First-principles data

At the GGA-PBEsol level, monoclinic Cu3Ga2ScO6 [No. 12] (remark: doubtful: it relaxed to a cell whose proportions differ from the given one's by over 8%) shows an aggregate compressional wave velocity VP of 6.346 km/s, a speed of sound (shear waves, polycrystal) of 3.058 km/s and a θD from elastic constants of 453.4 K.
At the r2SCAN meta-GGA level, tetragonal NiPtFe [No. 107] shows an aggregate compressional wave velocity VP of 4.845 km/s, a speed of sound (shear waves, polycrystal) of 2.367 km/s and a θD from elastic constants of 338.5 K.
According to PET-OMat-S (machine-learned potential), CsRb2P [Fm-3m] has an aggregate compressional wave velocity VP of 2.336 km/s, a speed of sound (shear waves, polycrystal) of 1.171 km/s and a θD from elastic constants of 115.1 K.
According to GGA-PBEsol, orthorhombic WZrSi [No. 69] has an aggregate compressional wave velocity VP of 5.759 km/s, a speed of sound (shear waves, polycrystal) of 3.271 km/s and a θD from elastic constants of 429.2 K.
According to GGA-PBEsol, trigonal Al9TiY2 [No. 164] has an aggregate compressional wave velocity VP of 6.966 km/s, a speed of sound (shear waves, polycrystal) of 4.272 km/s and a θD from elastic constants of 539.5 K.
According to HSE06 hybrid DFT, MgZn2CdS2Se2 [Pm] has an aggregate compressional wave velocity VP of 4.617 km/s, a speed of sound (shear waves, polycrystal) of 2.338 km/s and a θD from elastic constants of 272.0 K.
At the PET-MAD-S 1.6 (machine-learned potential) level, cubic calcium fluosilicate (CaSiF6) [No. 225] shows an aggregate compressional wave velocity VP of 6.580 km/s, a speed of sound (shear waves, polycrystal) of 3.366 km/s and a θD from elastic constants of 452.6 K.
According to GGA-PBEsol, orthorhombic Cu5Co [No. 65] has an aggregate compressional wave velocity VP of 5.267 km/s, a speed of sound (shear waves, polycrystal) of 2.605 km/s and a θD from elastic constants of 389.5 K.
According to GGA-PBEsol, monoclinic ordered Rb0.5Cs0.25K0.25AgTe [No. 12] has an aggregate compressional wave velocity VP of 2.978 km/s, a speed of sound (shear waves, polycrystal) of 1.685 km/s and a θD from elastic constants of 173.0 K.
At the GGA-PBEsol level, orthorhombic In2ScY2 [No. 71] shows an aggregate compressional wave velocity VP of 4.299 km/s, a speed of sound (shear waves, polycrystal) of 2.368 km/s and a θD from elastic constants of 263.3 K.
At the PET-OMAD-S (machine-learned potential) level, cubic HgMg2Ge [No. 225] shows an aggregate compressional wave velocity VP of 3.089 km/s, a speed of sound (shear waves, polycrystal) of 1.177 km/s and a θD from elastic constants of 146.9 K.
At the GGA-PBEsol level, RhNi2Sn [P4/mmm] shows an aggregate compressional wave velocity VP of 5.455 km/s, a speed of sound (shear waves, polycrystal) of 2.833 km/s and a θD from elastic constants of 397.9 K.
At the GGA-PBEsol level, tetragonal GaIn2Rh2Ru [No. 139] shows an aggregate compressional wave velocity VP of 5.115 km/s, a speed of sound (shear waves, polycrystal) of 2.590 km/s and a θD from elastic constants of 348.3 K.
At the HSE06 hybrid DFT level, monoclinic YLaRbKTeS3 [No. 6] shows an aggregate compressional wave velocity VP of 4.053 km/s, a speed of sound (shear waves, polycrystal) of 2.328 km/s and a θD from elastic constants of 245.1 K.
At the GGA-PBEsol level, strontiofluorite (strontium difluoride) shows an aggregate compressional wave velocity VP of 5.245 km/s, a speed of sound (shear waves, polycrystal) of 2.815 km/s and a θD from elastic constants of 371.4 K. Experiment gives it a longitudinal speed of sound of 5.228 km/s (260 K, Hill average of single-crystal elastic constants), a transverse speed of sound of 2.857 km/s (fluorite, 298 K, Hill average of single-crystal constants, ultrasonic pulse) and a Debye temperature of 380 K (from elastic constants, ultrasonic elastic constants at low temperature).
According to PET-OMAD-S (machine-learned potential), AuCu3-type YTl3 [Pm-3m] has an aggregate compressional wave velocity VP of 2.678 km/s, a speed of sound (shear waves, polycrystal) of 1.357 km/s and a θD from elastic constants of 153.7 K.